Within r²SCAN+D3(BJ), C10H4F3NO2S [P21/c] (at 2 gigapascals) (remark: doubtful) is found to have a direction-averaged hole mass m_h (harmonic mean) of 4.528 mₑ.

Measurements on Sb2SeTe2 (R-3m) find a volume of 30.32 Å³/atom (302 K, diffraction). tetradymite-type Sb2SeTe2 [R-3m] was studied in HSE06+D3, where its atomic volume equals 30.3 Å³/atom.

Au5Mn2Sb [I4/mmm] was studied in r²SCAN+rVV10, where its total magnetic moment per atom equals 0.00 μB/atom.

SnPt2MoS8 [P2/m] (lattice fixed to that of SnPt2MoSe8) was studied in r²SCAN+rVV10, where its mean NN distance equals 2.451 angstrom and its S-site bond length averaged over the 3 nearest neighbours equals 2.490 angstrom.

Within r2SCAN, Pb6Cd4Se4TeS5 [Pm] is found to have an atomic volume of 25.9 Å³/atom.

Within HSE06, LaSeH [P-6m2] is found to have a theoretical density of 6.153 g/cm^3, a mean NN distance of 2.610 angstrom, a lattice parameter along the a axis of 4.077 angstrom, a unit-cell parameter c of 4.103 angstrom and a La-site bond length averaged over the 3 nearest neighbours of 2.354 angstrom.

La2MnAlO6 [R-3] was studied in MACE-MPA-0 (machine-learned potential) (remark: without LO-TO splitting), where its highest optical phonon frequency at Γ equals 566 cm-1.

Within N12, Mn3FeCo12 [Im-3m] (on the lattice of Mn3FeIr12) is found to have a calculated bandgap of 0.00 eV.

SrLiP [P63/mmc] (lattice fixed to that of SrLiAs) was studied in r2SCAN, where its Voigt–Reuss–Hill shear modulus equals 32.80 GPa, its Young's modulus (Voigt–Reuss–Hill average) equals 75.29 GPa, its elastic constant C11 equals 85.55 GPa, its elastic constant C12 equals 15.06 GPa and its elastic constant C13 equals 14.32 GPa.

In3AlP2Bi2 [P1] was studied in PBEsol, where its formation enthalpy equals -0.03 eV atom⁻¹.

Measurements on CoPt (P4/mmm) find a volume of 13.34 Å³/atom (diffraction). L10 CoPt [P4/mmm] was studied in MEAM (force field), where its atomic volume equals 13.5 Å³/atom.

Within PBEsol, Mn3Pt [P-4m2] ((100) in-plane biaxial strain of +4.5%, no out-of-plane cell relaxation) is found to have a total magnetic moment per atom of 0.00 μB/atom.